Calculations on rhombohedral W5Nb2 (R-3m, No. 166) (biaxial ε_∥ = +0.5%, (0001) plane) with r²SCAN yield an out-of-plane strain ε_⊥ for the (0001) orientation of -0.487 %. Calculations on monoclinic Sr6S5Se (C2/m, No. 12) (biaxial ε_∥ = +2.25%, (001) plane) with MACE-MPA-0 (machine-learned potential) yield a lowest zone-center optical phonon frequency (negative if imaginary) of 83.04 cm-1. With PET-OMat-S (machine-learned potential), we obtain for tetragonal Ag2PdSc3 (P4/mmm, No. 123) a heat of formation of -0.5 eV/atom. With PET-OMat-S (machine-learned potential), we obtain for tetragonal Zn2Ir4TaHf (P4/mmm, No. 123) a bulk modulus B of 220 GPa. With GGA-PBEsol, we obtain for tetragonal Ga2InSb3 (I-4m2, No. 119) an elastic constant C44 of 32.85 GPa, a VRH Poisson's ratio of 0.272, a H_V (empirical estimate) of 3.906 GPa, a longitudinal wave velocity of the polycrystalline aggregate of 3.837 km s⁻¹, a polycrystalline transverse sound velocity of 2.146 km s⁻¹ and a Debye temperature derived from elastic moduli of 227.6 K. Calculations on monoclinic B5P2AsBi2 (C2, No. 5) (under 5 GPa) with HSE yield a calculated minimum direct band gap of 2.103 eV. Calculations on rhombohedral SnIn2CaO6 (R3, No. 146) (under 3 GPa) with r²SCAN yield a volume of 13 A^3/atom. With r²SCAN, we obtain for monoclinic Au2ThCs2Se4 (C2/m, No. 12) a heat of formation of -1.2 eV/atom. Calculations on monoclinic CaSrN4 (C2, No. 5) (uniaxial strain ∥ [010]: +2%, transverse dimensions constant) with GGA-PBEsol (remark: without LO-TO splitting) yield a highest-frequency Γ mode without LO–TO splitting of 1585 cm-1. With LAK, we obtain for TaAl2 (Cmmm) a density of states within about 0.2 eV of the Fermi energy of 0.407 states/eV per atom. Calculations on triclinic InMnAgSe3 (P1, No. 1) with HSE (remark: doubtful) yield a hole conductivity effective mass (directional harmonic mean) of 0.878 mₑ. With TPSS, we obtain for orthorhombic Mo2TaSi6 (C222, No. 21) (remark: doubtful: it includes the strain energy of another functional's geometry) a heat of formation of -0.5 eV/atom. With r²SCAN, we obtain for trigonal Pb4Ge3Sn (P3m1, No. 156) (remark: without LO-TO splitting) a highest-frequency Γ mode without LO–TO splitting of 206 cm-1. Calculations on W2NbSb (P42/mmc) with GGA-PBEsol yield a density of states within about 0.2 eV of the Fermi energy of 0.526 states/eV per atom, a Hill-averaged shear modulus G_H of 108.1 GPa, an E_Hill of 281.4 GPa, an elastic constant C11 of 441.9 GPa, an elastic constant C12 of 134.7 GPa and an elastic constant C13 of 149.4 GPa. With r2SCANh, we obtain for triclinic HgCdC4N4Se3S (P1, No. 1) a volume of 23 A^3/atom. Calculations on trigonal Ti2Ta2CN (P-3m1, No. 164) with r2SCAN+SOC yield a heat of formation of -1.1 eV/atom. Calculations on Ta2Ru (I4/mcm) with PET-OMat-S (machine-learned potential) yield a volume of 17 A^3/atom. Calculations on NbS (P-6m2) with MS-B86bl yield a volume of 15 A^3/atom. Experimentally, it has a volume of 15.55 Å³/atom (diffraction). With r²SCAN, we obtain for MnCo2Pb3 (Cmmm) (remark: without LO-TO splitting) a highest-frequency Γ mode without LO–TO splitting of 216 cm-1. With r2SCAN+D3(BJ), we obtain for orthorhombic AuF2 (Cmce, No. 64) (+1% axial strain in the [001] direction) an a-axis lattice constant of 5.922 angstrom, a length of lattice vector b of 5.869 angstrom, a c-axis length of 5.253 angstrom, a density of 8.548 g/cm³, a mean nearest-neighbour (NN) spacing of 2.088 angstrom and a smallest first-neighbour distance of fluorine of 2.088 angstrom. Calculations on TeSe2 (C2/m) with optB88-vdW yield a volume of 29 A^3/atom. Calculations on orthorhombic AgLaBaS2Se (Cmcm, No. 63) with HSE yield a calculated minimum direct band gap of 2.683 eV. With GGA-PBEsol, we obtain for tetragonal AlAg (P42/mmc, No. 131) a volume of 16 A^3/atom. Experimentally, AlAg (R-3m) has a volume of 17.18 Å³/atom (diffraction). With GGA-PBEsol, we obtain for MgScZr (I4mm) an elastic constant C13 of 47.99 GPa, an elastic constant C33 of 78.73 GPa, an elastic constant C44 of 50.40 GPa, a direction-averaged Drude plasma frequency of 3.070 eV, an in-plane Drude plasma frequency of 3.147 eV and a free-carrier plasma energy in the c direction of 2.911 eV. With r2SCAN+rVV10, we obtain for monoclinic SiGeO4 (Cc, No. 9) (remark: doubtful: it includes the strain energy of another functional's geometry) a mixing enthalpy with respect to Ama2 GeO2 and Ama2 SiO2 of 11.62 meV per atom. Calculations on trigonal LiRbTeI6 (P312, No. 149) with HSE yield a volume of 47 A^3/atom. Calculations on cubic InHf3N4 (Pm-3m, No. 221) with PET-OMAD-S (machine-learned potential) yield a bulk modulus B of 229 GPa. With PET-MAD-S 1.6 (machine-learned potential), we obtain for rhombohedral PtCaF (R-3m, No. 166) (remark: without LO-TO splitting) a highest-frequency Γ mode without LO–TO splitting of 327 cm-1. With SevenNet-0 (machine-learned potential), we obtain for monoclinic Zn6Se5O (Pm, No. 6) a heat of formation of -0.8 eV/atom. With optB86b-vdW, we obtain for hexagonal AuCaSb (P63mc, No. 186) (+2.4% axial strain in the [1-100] direction) a density of states within about 0.2 eV of the Fermi energy of 0.073 states/eV per atom. Calculations on monoclinic Ag3SbTe4 (C2/m, No. 12) with r²SCAN yield a density of states within about 0.4 eV of the Fermi energy of 0.410 states/eV per atom. Calculations on rhombohedral GeSb2Se4 (R-3m, No. 166) with r2SCAN+rVV10 yield a volume of 26 A^3/atom.